According to r2SCAN+rVV10, rhombohedral Bi₂Pb₂Ba (No. 166) (remark: without spin-orbit coupling) has a calculated band gap of 0.0 eV.

At the r2SCAN meta-GGA level, orthorhombic SnY₄S₂ (No. 63) shows a net moment of 0.0 μB per atom.

According to HSE06 hybrid DFT, chalcopyrite AlAgS₂ has a calculated least direct gap of 3.21 eV. Measurements on it find a band gap of 3.13 eV (single crystal, room-temperature gap).

According to r2SCAN meta-GGA, orthorhombic Al₉Co₄Zr₁₁ (No. 65) has a net moment of 0.0 μB per atom.

At the r2SCAN+rVV10 level, an interstitial carbon atom in rhombohedral CdHgTe₂ (No. 160) shows a volume that one added C atom takes up of -1.3 Å³ and a change of the cell's net moment with one C atom added of 0.00 μB.

At the r2SCAN meta-GGA level, Cd15Be8PdO24 (P1) shows an energy of formation of -1.7 eV per atom.

According to r2SCAN meta-GGA, the (010) orthorhombic In₂PdLa surface (No. 63) has a surface energy of 0.8 J/m².

According to r2SCANh, Ag16MgCd7Si8S32 (Cm) has a net moment of 0.0 μB per atom.

According to the study of doping limits (r2SCAN, against HSE06's band edges), rhombohedral Ga₂Sr₃O₆ (No. 161) has a p-type doping limit above the valence-band top of 1.86 eV.

At the r2SCAN+rVV10 level, monoclinic BaS₂ (No. 15) shows a calculated band gap of 1.9 eV. When BaS2 (C2/c) is measured, the band gap is 2.7 eV (film, 295 K, optical transmission).

According to r2SCAN meta-GGA, the (130) orthorhombic Ti₂ZrN₄ surface (No. 63) has a work function of 4.2 eV.

According to r2SCAN meta-GGA, TaRuB (Pmma) has a shear modulus of 155 GPa and a Young's modulus of 398 GPa.